Simulation summary

wurtzite-stannite Ag₂HgSnSe₄, +2% uniaxial strain parallel to [001]
functional: DFT (PBEsol)
cell volume per atom: 27.5 A^3/atom
lab value: unstrained Ag2HgSnSe4 (Pmn21): volume 27.13 Å³/atom (diffraction)

LaPtGaSi (Cmcm)
functional: DFT (PBEsol)
cell volume per atom: 20.1 A^3/atom

V₈CrMo₃ (C2/m), under biaxial strain of +1% in the (100) plane
functional: PET-MAD-S 1.6 (machine-learned potential)
cell volume per atom: 14.0 A^3/atom

Pd₆CoAl₂ (Fmmm)
functional: r2SCAN meta-GGA
cell volume per atom: 14.2 A^3/atom

ordered Au₂Zn₀.₅Cd₀.₅O₄ (F4̄3m)
functional: r2SCAN meta-GGA
cell volume per atom: 13.6 A^3/atom

CdI2-type silicon disulfide (P3̄m1)
functional: rev-vdW-DF2
cell volume per atom: 18.2 A^3/atom
lab value: SiS2 (I-42d): volume 21.34 Å³/atom (diffraction)

K₂CaTiSe₄ (P2/m)
functional: DFT (PBEsol)
cell volume per atom: 26.0 A^3/atom

Na₂ZnBr₂I₂ (P1)
functional: PET-MAD-S 1.6 (machine-learned potential)
remark: doubtful: it relaxed to a cell whose proportions differ from the given one's by over 8%
cell volume per atom: 36.6 A^3/atom

tin(IV) sulfide (R3̄m), P = 4 GPa
functional: r²SCAN+D3(BJ)
cell volume per atom: 20.9 A^3/atom

HfZr₅C₃N₃ (Cm), under biaxial strain of -3.6% in the (001) plane
functional: r2SCAN meta-GGA
cell volume per atom: 11.9 A^3/atom

ordered Hf₁.₅Ti₀.₅BiAs (P3̄m1), P3̄m1-ordered, unlike-pair fraction 0%
functional: r2SCAN meta-GGA
cell volume per atom: 21.8 A^3/atom

Sc₂Mg₃Ge (Pm)
functional: PET-OMat-S (machine-learned potential)
cell volume per atom: 21.3 A^3/atom

Cu₂BiInSe₄ (I4̄2m)
functional: vdW-DF3-opt2
cell volume per atom: 26.2 A^3/atom

GaAl₃BP₅ (R3m), under biaxial strain of +1% in the (101̄0) plane
functional: r2SCAN meta-GGA
cell volume per atom: 19.0 A^3/atom

ilmenite-type ZnSiO3 (R-3), +2.4% uniaxial strain along [0001]
functional: HSE06 hybrid DFT
cell volume per atom: 9.2 A^3/atom
lab value: unstrained ZnSiO3 (C2/c): volume 11.05 Å³/atom (diffraction)

HgBi₂ (P3̄m1)
functional: DFT (PBEsol)
cell volume per atom: 31.0 A^3/atom

V3S4Se2 (P3m1)
functional: r²SCAN+D3(BJ)
cell volume per atom: 18.9 A^3/atom

Ta₂Mo₃ (I4/mmm)
functional: DFT (PBEsol)
cell volume per atom: 16.1 A^3/atom

AlB2-type magnesium diboride (P6/mmm)
functional: r2SCAN meta-GGA
cell volume per atom: 9.5 A^3/atom
lab value: volume 9.68 Å³/atom (diffraction)

C₄H₁₂Cl₂CoN₂₀ (P4nc)
functional: DFT (PBEsol)
cell volume per atom: 9.8 A^3/atom
lab value: volume 10.23 Å³/atom (153 K, diffraction)

Ne (P63/mmc)
functional: r²SCAN+D3(BJ)
remark: doubtful: two programs disagree under rVV10
cell volume per atom: 17.3 A^3/atom

BaEuCu₂Se₂F₂ (P4mm), under biaxial strain of -1% in the (001) plane
functional: DFT (PBEsol)
cell volume per atom: 18.1 A^3/atom

ordered BaAg₂In₁.₅Ga₀.₅ (P4̄m2), +1% uniaxial strain parallel to [110]
functional: DFT (PBEsol)
cell volume per atom: 25.3 A^3/atom

SrCa₂MoN₄ (Pmn2₁), P = 4 GPa
functional: PET-MAD-S 1.6 (machine-learned potential)
cell volume per atom: 14.7 A^3/atom

AlBiS (Cmc2₁), under biaxial strain of -3% in the (001) plane
functional: DFT (PBEsol)
cell volume per atom: 25.6 A^3/atom

Cu3Au-type VPt₃
functional: r2SCAN meta-GGA
cell volume per atom: 14.9 A^3/atom
lab value: volume 14.59 Å³/atom (diffraction)

TaPt (Pm3̄m)
functional: EAM (force field)
cell volume per atom: 17.6 A^3/atom

ZrAgGa (P6̄2m)
functional: DFT (PBEsol)
cell volume per atom: 18.1 A^3/atom

ZrNb₂SiC₄ (P3m1)
functional: DFT (PBEsol)
cell volume per atom: 13.5 A^3/atom

MgSn2ZnTe4 (P2/m)
functional: PET-MAD-S 1.6 (machine-learned potential)
cell volume per atom: 28.5 A^3/atom

MnCN2 (R-3m)
functional: r2SCAN meta-GGA
cell volume per atom: 11.4 A^3/atom

Zr₄C₂SbS (P6̄m2)
functional: HSE06 hybrid DFT
cell volume per atom: 16.5 A^3/atom